First-principles data

niobium gallium nitride Nb$_3$GaN (Cmcm), +0.8% biaxial strain parallel to (001)
functional: r²SCAN+SOC
density of states within about 0.2 eV of the Fermi energy: 0.463 states/eV per atom

Ag-Cu compound AgCu$_3$ (P4/nmm)
functional: DFT-PBEsol
average volume per atom: 12.7 A^3/atom

zirconium nickel antimonide ZrNi$_4$Sb (F-43m)
functional: DFT-PBEsol
theoretical band-gap energy: 0.00 eV

C$_5$H$_{12}$N$_2$S (P2$_1$/c), external pressure of 1 GPa
functional: HSE06+D3(BJ)
average volume per atom: 8.2 A^3/atom
lab value: C5H12N2S (P21/c) at ambient pressure: volume = 9.82 Å³/atom (293 K, diffraction)

Nb-Co compound Nb$_2$Co$_7$ (C2/m), -1.6% biaxial strain parallel to (100)
functional: MACE-MPA-0 (machine-learned potential)
average volume per atom: 12.1 A^3/atom

zirconium niobium chromium nitride Zr$_2$Nb$_3$CrN$_6$ (P3m1)
functional: DFT-HSE06
total magnetic moment per atom: 0.16 Bohr magnetons per atom

ZnSeO4 (I41/a), on the lattice of ZnMoO4
functional: DFT-PBEsol
theoretical minimum direct energy gap: 1.555 eV

Nb-Ir-Co-Al compound NbIrCoAl (P4$_2$/mmc)
functional: DFT-r2SCAN
ρ$_{calc}$: 10.69 g/cm3
mean nearest-neighbour distance: 2.655 Å
a: 4.324 Å
c: 6.167 Å
Co-site bond length averaged over the 14 nearest neighbours: 2.832 Å

BiCaTe$_2$Br (C2/m)
functional: MACE-MPA-0 (machine-learned potential)
ΔE$_f$: -1.05 eV per atom

calcium cobalt silicide CaCo$_2$Si$_2$ (I4/mmm)
functional: DFT-r2SCAN
K$_0$: 120 GPa

CsGeSb (P63mc)
functional: TPSS
ΔE$_f$: -0.26 eV per atom

cadmium palladium boride Cd$_2$Pd$_6$B (Fm-3m)
functional: DFT-PBEsol
Poisson's ratio ν$_H$ in the Hill approximation: 0.360
longitudinal acoustic velocity (polycrystalline average): 4.690 km s⁻¹
transverse elastic wave velocity in the polycrystal: 2.193 km s⁻¹
elastic-constant Debye temperature T$_D$: 300.1 K

Au-In-Sn compound Au$_3$InSn$_3$ (R-3)
functional: DFT-PBEsol
density of states within about 0.4 eV of the Fermi energy: 0.421 states/eV per atom

SnI3 (R-3)
functional: HSE06+D3
average volume per atom: 52.5 A^3/atom

Cd4Co (Ibam)
functional: DFT-HSE06
total magnetic moment per atom: 0.29 Bohr magnetons per atom

Mn-Ir-Co-Al compound MnIrCoAl (P4$_2$/mmc)
functional: DFT-r2SCAN
theoretical band-gap energy: 0.00 eV